Calculated properties

According to r2SCAN+D3(BJ), C$_6$H$_8$N$_2$O$_3$ (space group C2/c) has an a-axis lattice constant of 18.54 angstrom, a lattice constant b of 3.629 angstrom, a lattice constant c of 20.12 angstrom, a mass per unit volume of 1.557 g/cm³, an average nearest-neighbor distance of 1.097 angstrom and an interaxial angle β in the conventional cell of 100.2 °. Experiment gives it a = 18.747, b = 3.813, c = 20.481 Å (single crystal, 298 K, single-crystal X-ray diffraction, on the paper's own axes). According to BEEF-vdW, Au$_6$In$_2$Sn (space group C2/m) has a formation energy of -0.10 eV/atom. At the r2SCAN level, Ir$_8$Te$_5$S$_7$ (space group P1) (under biaxial strain of +2.4% in the (001) plane) shows a maximum first-shell Te–neighbour separation r$_{max}$ of 2.655 angstrom and an ε$_{zz}$ (z normal to the (001) plane) of -1.376 %. According to PBEsol, Cd$_5$S$_2$SeTe$_2$ (space group I4mm) (under 2 GPa pressure) has a computed bandgap of 0.00 eV. At the r2SCAN level, CoNi$_{12}$Ga$_3$ (space group P4/mmm) shows a density of electronic states g(E) within roughly 0.4 eV on either side of the Fermi level of 0.703 states/eV per atom, a spin polarization around the Fermi energy of -56.05 % and a maximum local spin moment of 2.058 μ_B. At the mBEEF level, Na$_4$SrAs$_2$ (space group R$\bar{3}$m) shows a conduction-band effective mass of 0.14 m0. At the PBEsol+DMFT level, Y$_2$Ni$_4$AlSi$_3$ (space group P$\bar{4}$m2) (under biaxial strain of +1.6% in the (001) plane) shows a largest persistent d-electron local moment in the paramagnet of 0.077 μ_B, a largest instantaneous d-electron local moment of 1.006 μ_B and a quasiparticle mass renormalisation of 1.142. According to LDA, an isolated sheet of TiSnSSe$_3$ has a WF of 6.06 eV. According to PET-MAD-S 1.6 (machine-learned potential), Al$_3$Sb$_2$As (space group Cmcm) (uniaxial [001] strain of -1.2%) has a cell volume per atom of 21.6 Å^3/atom. According to rev-vdW-DF2, C2I4O2Pt2 (space group C2/c) (remark: doubtful) has a conduction-band effective mass of 2.36 m0. At the r2SCAN level, SrPtGa2Si (space group I4mm) (at 2.5 GPa) shows a density of electronic states g(E) within roughly 0.2 eV on either side of the Fermi level of 0.366 states/eV per atom. At the PET-OMat-S (machine-learned potential) level, Cr$_3$W$_6$Mo$_2$ (space group C2/m) shows a formation energy of 0.08 eV/atom. At the PBEsol level, Ir$_3$PtCu$_2$Al$_{10}$ (space group Amm2) shows a density of electronic states g(E) within roughly 0.4 eV on either side of the Fermi level of 0.287 states/eV per atom. According to PBEsol, InGa2AlP4 (space group P-42m) has a formation energy of -0.38 eV/atom. According to MS-B86bl, Pt$_5$Co$_2$Sn (space group I4/mmm) (in the unit cell of Ni$_5$Co$_2$Sn) has a density of electronic states g(E) within roughly 0.2 eV on either side of the Fermi level of 0.474 states/eV per atom, a spin polarization around the Fermi energy of -24.34 % and a maximum local spin moment of 1.664 μ_B. At the r2SCAN+D3(BJ) level, C$_6$H$_{16}$O$_{14}$ (space group P$\bar{1}$) (under biaxial strain of -0.5% in the (001) plane) shows a hole conductivity effective mass (directional harmonic mean) of 1.761 m0 and a ⟨σ$_∥$⟩ (tension positive) of -0.366 GPa. According to HSE06, RhCo2Ru2Al5 (space group P4/mmm) (remark: without LO-TO splitting) has a maximum zone-center phonon frequency (no LO-TO splitting) of 427 cm-1. At the r2SCAN level, Cd$_6$S$_2$SeTe$_3$ (space group P3m1) (uniaxial [0001] strain of +2%) shows a cell volume per atom of 31.0 Å^3/atom. According to r2SCAN, Hf$_6$CrSn$_2$ (space group P$\bar{6}$2m) (under biaxial strain of +1.2% in the (10$\bar{1}$0) plane) has a density of electronic states g(E) within roughly 0.2 eV on either side of the Fermi level of 0.755 states/eV per atom, an E$_{strain}$ of -0.200 meV per atom and a ⟨σ$_∥$⟩ (tension positive) of 1.039 GPa. According to r2SCAN, Ta$_5$Bi (space group Cmmm) (in the unit cell of Zr$_5$Bi) has a density of electronic states g(E) within roughly 0.2 eV on either side of the Fermi level of 1.069 states/eV per atom. At the rMS-RPBEl level, L12 TaCo$_3$ shows a computed bandgap of 0.00 eV. At the optB86b-vdW level, CoMn$_2$VO$_6$ (space group R3) (remark: doubtful: it includes the strain energy of another functional's geometry) shows a formation energy of -1.85 eV/atom. At the PBEsol level, FeCo$_3$Pd (space group P$\bar{1}$) (uniaxial [010] strain of +1.5%) shows an a-axis lattice constant of 5.666 angstrom, a lattice constant b of 6.763 angstrom, a lattice constant c of 6.715 angstrom, a mass per unit volume of 9.702 g/cm³, an average nearest-neighbor distance of 2.462 angstrom and a shortest Fe–neighbor distance in the first coordination shell of 2.426 angstrom. At the LDA level, In$_3$NAsSb (space group Cm) (ordering with Cm symmetry, 56% of pairs unlike) (remark: doubtful: it includes the strain energy of another functional's geometry) shows a ΔE relative to the Cm ordered structure (33% unlike pairs) of -45.51 meV per atom. At the r2SCAN level, TiCoGe (space group P$\bar{6}$2m) shows a magnetic moment per atom of 0.18 μ_B/atom. According to MACE-MPA-0 (machine-learned potential), In$_3$PSb$_2$ (space group P4/mmm) (remark: without LO-TO splitting) has a maximum zone-center phonon frequency (no LO-TO splitting) of 110 cm-1. According to rev-vdW-DF2, PbTe (space group P6$_3$mc) has a cell volume per atom of 36.8 Å^3/atom. As measured, PbTe (Fm-3m) has a volume of 33.73 Å³/atom (diffraction). According to PET-OMat-S (machine-learned potential), CVMo (space group P3m1) has a cell volume per atom of 11.8 Å^3/atom. According to PBEsol+DMFT, VPt$_3$Zn$_2$ (space group P4/mmm) (under biaxial strain of +1.6% in the (001) plane) has a largest persistent d-electron local moment in the paramagnet of 0.599 μ_B, a largest instantaneous d-electron local moment of 2.014 μ_B and a quasiparticle mass renormalisation of 1.373. At the PBEsol level, NiMn2TiO6 (space group R3) shows a formation energy of -1.91 eV/atom. According to LDA, MnBr$_2$Cl (space group Ama2) has a density of electronic states g(E) within roughly 0.2 eV on either side of the Fermi level of 0.569 states/eV per atom, a spin polarization around the Fermi energy of 70.65 % and a maximum local spin moment of 3.008 μ_B. According to rVV10, C$_{10}$H$_4$N$_2$S$_2$ (space group P2$_1$/c) (under biaxial strain of +3% in the (010) plane) has a cell volume per atom of 12.6 Å^3/atom. As measured, unstrained C10H4N2S2 (P21/c) has a volume of 12.86 Å³/atom (293 K, diffraction).